DFT results

Within DFT-PBEsol, PrAlSe2 (Pm) (on the lattice of PrGaSe2) is found to have a total magnetic moment per atom of 0.51 μB per atom.
Within GAM, zirconium germanate (Cmmm) (biaxially strained by +3% in the (001) plane) is found to have a static εr of 55.3.
Ag3NbS2Te2 (Cmm2) was studied in DFT-r2SCAN, where its average high-frequency dielectric constant equals 5.848 and its direction-averaged n(0) equals 2.418.
orthorhombic nickel germanide (Pnma) was studied in vdW-DF2, where its near-Fermi-level density of states (DOS, window half-width ≈ 0.2 eV) equals 0.330 states/eV per atom.
Within HISS, Al3CuNbTa (R3m) (-1% uniaxial deformation along [1-100]) is found to have a theoretical bandgap energy of 0.00 eV.
Within DFT-HSE06, Cd2ZnC3N6 (C2/m) (biaxially strained by +2% in the (010) plane) is found to have a theoretical Eg (direct) of 3.629 eV.
Within DFT (LDA), LiYS2 (I41/amd) (+1.6% biaxial strain in the (001) plane) is found to have a theoretical Eg (direct) of 1.683 eV.
Zn2Au2YSr (P-3m1) was studied in DFT-HSE06 (remark: doubtful: it includes the strain energy of another functional's geometry), where its enthalpy of formation equals -0.64 eV/atom.
Within DFT-HSE06, ordered Zn0.5Hg0.5Te (P3m1) ((11-20) biaxial strain, ε∥ = +3%, ε⊥ = 0) is found to have a theoretical bandgap energy of 0.41 eV.
Within rVV10, BiSb3P4S4 (P1) is found to have a bulk modulus B of 21 GPa.
Within LAK, ordered ZnSe0.2Te0.8 (Imm2) is found to have a theoretical bandgap energy of 1.86 eV.
TiCsO6I (P312) ((0001) biaxial strain, ε∥ = -3%, ε⊥ = 0) was studied in DFT-r2SCAN (remark: without LO-TO splitting), where its top zone-centre optical mode equals 725 cm⁻¹.
Within PET-OMat-S (machine-learned potential), RhKS2 (R-3m) is found to have an elastic stiffness constant C11 of 81.24 GPa, an elastic stiffness constant C12 of 31.31 GPa, an elastic stiffness constant C13 of 26.22 GPa, an elastic stiffness constant C33 of 128.0 GPa and an elastic stiffness constant C44 of -23.03 GPa.
Within DFT (LDA), ScSbO4 (P2/c) (remark: doubtful) is found to have a mh* (harmonic average over directions) of 2.470 m_e.
Within PET-MAD-S 1.6 (machine-learned potential), stannite-type HgCu2GeS4 is found to have an enthalpy of formation of -0.40 eV/atom.
Within PET-MAD-S 1.6 (machine-learned potential), CsBa2TlI6 (R3) is found to have an enthalpy of formation of -1.87 eV/atom.
ordered Ga0.5Al0.5P (P2/m) was studied in DFT-PBEsol, where its Voigt–Reuss–Hill shear modulus equals 46.75 GPa, its Young's modulus (Voigt–Reuss–Hill average) equals 116.9 GPa, its polycrystalline Poisson's ratio ν (Hill average) equals 0.250, its empirical-model Hv equals 7.060 GPa and its vL (polycrystal) equals 6.626 km/s.
Within DFT-r2SCAN, Ga5InP3Sb3 (P3m1) (biaxially strained by -3% in the (11-20) plane) is found to have a strain-induced change in total energy of 19.65 meV atom⁻¹ and an average in-plane stress (tensile positive) of -3.978 GPa.
In2Tl3Cl2Br3 (Cm) (biaxially strained by +2.4% in the (001) plane) was studied in DFT-HSE06, where its lattice constant a equals 15.94 Å, its cell parameter along the b axis equals 4.808 Å, its lattice constant c equals 11.18 Å, its mass density equals 5.130 g/cm3, its average nearest-neighbor distance ⟨dNN⟩ equals 3.275 Å and its shortest In–neighbor distance in the first coordination shell equals 3.231 Å.
Within r2SCAN+SOC, BiIn2Au2Sb (P-4m2) (biaxially strained by +1% in the (001) plane) is found to have a cell volume per atom of 26.0 Å³/atom.
Within DFT-HSE06, sylvanite AgAuTe4 (remark: doubtful: it includes the strain energy of another functional's geometry) is found to have an enthalpy of formation of -0.10 eV/atom.
FeNb2Ta2 (I4/mmm) was studied in DFT-HSE06, where its theoretical bandgap energy equals 0.00 eV.
Within DFT-HSE06, ordered MgSe0.5S0.5 (P3m1) ((4,4) superlattice) is found to have a theoretical bandgap energy of 3.70 eV.
Within DFT-HSE06, Mg4RhPd2Au (R-3m) (+1% uniaxial strain along [0001]) is found to have a theoretical bandgap energy of 0.00 eV.
Within Hartree-Fock, Cu2B2STe2Se (C2) (remark: doubtful: it includes the strain energy of another functional's geometry) is found to have a ΔH_mix relative to Cu2B2SSe3 (C2) and Cu2B2STe3 (C2) of 8.410 meV atom⁻¹.
Sc3SiC (Pm-3m) was studied in WC, where its near-Fermi-level density of states (DOS, window half-width ≈ 0.2 eV) equals 0.453 states/eV per atom.
AuRbKBr3Cl (Pm) was studied in r2SCAN+rVV10, where its near-Fermi-level density of states (DOS, window half-width ≈ 0.4 eV) equals 0.305 states/eV per atom.
rhombohedral aluminum carbide (R-3m) was studied in DFT-PBEsol, where its cell volume per atom equals 11.5 Å³/atom. Experimentally, it has a volume of 11.42 Å³/atom (diffraction).
Within DFT (LDA), KBiO2 (C2/c) (+2% biaxial strain in the (010) plane) (remark: doubtful: it relaxed to a cell whose proportions differ from the given one's by over 8%) is found to have a strain-induced change in total energy of 5.360 meV atom⁻¹ and an average in-plane stress (tensile positive) of 2.450 GPa.
Cd3Hg2S5 (R3m) (-2% uniaxial strain along [0001]) was studied in CAM-B3LYP, where its theoretical bandgap energy equals 3.62 eV.
Within DFT-r2SCAN, Mo3Ti (Fm-3m) is found to have a lowest zone-center optical phonon frequency (negative if imaginary) of 205.3 cm⁻¹.
Ga4SrO7 (C2/c) (+1.5% uniaxial deformation along [010]) was studied in DFT-PBEsol, where its cell volume per atom equals 14.3 Å³/atom. When unstrained Ga4SrO7 (C2/c) is measured, the volume is 14.11 Å³/atom (diffraction).